Simulation summary

With PBEsol, we obtain for a (010) film of ZrSiN2F2 (about 7 Å thick (on the ordered crystal's own axes), with Br for the outermost F) a valence band maximum below the vacuum level of 5.8 eV.

Calculations on the corundum-type In2O3 (0001) surface (9.7 Å thick) with PBE yield a valence band maximum below the vacuum level of 6.5 eV. In experiments on In2O3 (Ia-3), the ionisation energy is 8.15 eV.

With PBE, we obtain for the (11-20) surface of YScO3 (P3m1) (3.5 Å film) a valence band maximum below the vacuum level of 5.0 eV.

With PBE+D3(BJ), we obtain for a free-standing 2D crystal of 3R-MoS2 (3 layers thick) (remark: doubtful) a valence band maximum below the vacuum level of 5.3 eV. As measured, MoS2 (2H monolayer, P63/mmc) has an ionisation energy of 6.02 eV (monolayer, UPS).

Calculations on the LiGaS2 (10-10) surface (No. 164) (18.3 Å thick) with HSE06@PBE yield a valence band maximum below the vacuum level of 6.9 eV.

With rSCAN, we obtain for a free-standing 2D crystal of HfSeTe a valence band maximum below the vacuum level of 4.9 eV.

With LDA, we obtain for a free-standing 2D crystal of W2MoS6 (No. 8) (3 layers thick) (remark: doubtful) a valence band maximum below the vacuum level of 5.5 eV.

Calculations on the (010) surface of HfZrO4 (P21/m) (7.2 Å film) with r2SCAN yield a valence band maximum below the vacuum level of 6.2 eV.

With rSCAN, we obtain for the SrGaSiH (11-20) surface (No. 156) (8.4 Å thick) a valence band maximum below the vacuum level of 4.1 eV.

With HSE06@PBE, we obtain for the LiYS2 (11-20) surface (No. 166) (3.9 Å thick) a valence band maximum below the vacuum level of 6.3 eV.

Calculations on a free-standing 2D crystal of GeAsSe (No. 52) (1-layer slab) with PBEsol+D3(BJ) yield a valence band maximum below the vacuum level of 5.7 eV.

Calculations on the In2AlSb2As (100) surface (No. 44) (6.6 Å thick) with PBE yield a valence band maximum below the vacuum level of 4.7 eV.

With PBEsol, we obtain for the GaAs (0001) surface (No. 166) (6.7 Å thick) a valence band maximum below the vacuum level of 4.5 eV. In the lab, GaAs (F-43m) shows an ionisation energy of 5.5 eV (photoemission threshold).

Calculations on a free-standing 2D crystal of MoTe2 with revTPSS yield a valence band maximum below the vacuum level of 5.0 eV.

Calculations on a free-standing 2D crystal of 2H-WTe2 (2 layers thick) with rVV10 yield a valence band maximum below the vacuum level of 4.8 eV.

With vdW-DF-cx, we obtain for the (001) surface of PtSiS (P213) (11.7 Å film) a valence band maximum below the vacuum level of 5.6 eV.